First-principles data

## CsCl-type ScCo
PBEsol results
volume: 14.5 Å³/atom
measured: volume 15.55 Å³/atom (diffraction)

## Cu3InSe4 (I-42m)
PBEsol results
volume: 21.7 Å³/atom

## Ta3W4Cr (P4/mmm)
r2SCAN results
volume: 16.0 Å³/atom

## In4AlGaTe2Se4 (Cm)
MACE-MPA-0+D3(BJ) (machine-learned potential) results
volume: 30.0 Å³/atom

## NiAgCu5 (R3m)
EAM (force field) results
volume: 12.7 Å³/atom

## RaCoO6At (P312)
r2SCAN results
volume: 15.7 Å³/atom

## Zr4TiC5 (I4/mmm)
r2SCAN results
volume: 12.6 Å³/atom

## VSCl (C2/m)
r2SCAN+D3(BJ) results
volume: 18.2 Å³/atom

## HfTiCu (P4/nmm)
r2SCAN+D3(BJ)-ATM results
volume: 16.6 Å³/atom

## CuGaTe2 (P3m1)
PBEsol results
volume: 27.0 Å³/atom

## Ru6Pt (C2/m)
PBEsol results
volume: 13.6 Å³/atom

## Zr4Nb4Ni (I4/mmm)
r2SCAN results
volume: 19.2 Å³/atom

## PtSO4 (platinum(II) sulfate) (Cmcm)
PBE0-1/3 results
volume: 11.3 Å³/atom

## La4PtNi3 (Pmm2)
r2SCAN results
volume: 23.4 Å³/atom

## RhTeBr (R3m)
LDA+U results
volume: 23.9 Å³/atom

## ordered Ta0.5Nb0.5Ni4Al (P-4m2)
HSE06 results
volume: 12.1 Å³/atom

## Ag5In (R32)
r2SCAN results
volume: 18.0 Å³/atom

## PtPdCu2 (Fm-3m)
r2SCAN+SOC results
volume: 13.3 Å³/atom

## LaY2In3Se6 (C2/m)
optPBE-vdW results
volume: 30.4 Å³/atom

## Ba4PdRh7Cd4 (Cm)
PBEsol results
volume: 24.8 Å³/atom

## Nb5Al (Cmmm)
PET-MAD-S 1.6 (machine-learned potential) results
volume: 17.7 Å³/atom

## ordered Hf1.5Zr0.5Al (P-3m1)
r2SCAN results
volume: 19.9 Å³/atom

## HfTa2Rh3Zn6 (Cmm2)
r2SCAN results
volume: 15.1 Å³/atom

## ordered MgZr0.5Ti0.5 (P4mm)
r2SCAN+D3(BJ) results
volume: 20.8 Å³/atom

## UPt (R-3m)
r2SCAN results
remark: doubtful
volume: 19.1 Å³/atom
measured: UPt (Cmcm): volume 21.93 Å³/atom (diffraction)

## Fe7Co2 (P-3m1)
PET-OMat-S (machine-learned potential) results
volume: 11.5 Å³/atom

## Ba2TiSe4 (I4/mmm)
PBEsol results
volume: 27.9 Å³/atom

## LaScHfPt2 (F222)
PBEsol results
volume: 22.3 Å³/atom

## Au2Bi2O2SeS (Imma)
SevenNet-l3i5 (machine-learned potential) results
volume: 19.2 Å³/atom

## Au2LiPO4 (I-4)
PBEsol results
volume: 12.3 Å³/atom

## NbVMo2F12 (I4/mmm)
PBEsol results
remark: not the ground state; doubtful: two programs disagree under PBEsol
volume: 16.3 Å³/atom

## TaMn2B4 (Immm)
PBEsol results
volume: 8.6 Å³/atom